Simulation summary

At the OFR2 level, ZrSn2O6 [P-31m] (lattice fixed to that of ZrGe2O6) shows a computed band gap Eg of 4.89 eV.
According to GGA-PBEsol, Cs4Ca2Te3S [Cm] (+4.5% shear, axes [001] and [010]) has an E_strain of 0.733 meV per atom and a shear stress of 0.174 GPa.
At the SevenNet-0 (machine-learned potential) level, K2ScH5 [P4/mmm] shows a bulk modulus K of 14 GPa.
According to r2SCAN meta-GGA, Ir5RhSi4 [C2/m] (biaxial ε∥ = +2.4%, (001) plane) has a V/N of 14.5 Å3/atom.
According to r2SCAN meta-GGA, Hf2Au3Zn [P4mm] has an average DOS within approximately ±0.2 eV of the Fermi level of 0.699 states/eV per atom, an unscreened plasma energy averaged over polarisation directions of 3.817 eV, a basal-plane Drude plasma energy ħω_p of 4.019 eV, a ħω_p,c of 3.379 eV, a direction-averaged resistivity scaling figure of merit (ρ0λ) of 13.66 10⁻¹⁶ Ω m² and an in-plane ρλ product of 12.19 10⁻¹⁶ Ω m².
At the rev-vdW-DF2 level, Co2GaGe [Fm-3m] (+1.5% biaxial strain in the (001) plane) shows an average DOS within approximately ±0.2 eV of the Fermi level of 0.443 states/eV per atom, an average Fermi velocity of 4.285 10⁵ m/s, a spin polarisation of the electronic states near the Fermi level of 24.08 %, a highest spin moment of any atom of 0.642 μ_B, an E_strain of 3.635 meV per atom and a ⟨σ∥⟩ (tension positive) of 3.425 GPa.
According to r2SCAN meta-GGA, dhcp Pd (remark: doubtful) has an average DOS within approximately ±0.2 eV of the Fermi level of 2.093 states/eV per atom and a ħω_p,c of 4.625 eV. In experiments on Pd (Fm-3m), the plasma energy is 5.46 eV (Drude fit by eye to infrared optical constants).
At the MS-B86bl level, ScRhCu2 [P4/mmm] shows an average DOS within approximately ±0.2 eV of the Fermi level of 0.187 states/eV per atom and an average Fermi velocity of 5.466 10⁵ m/s.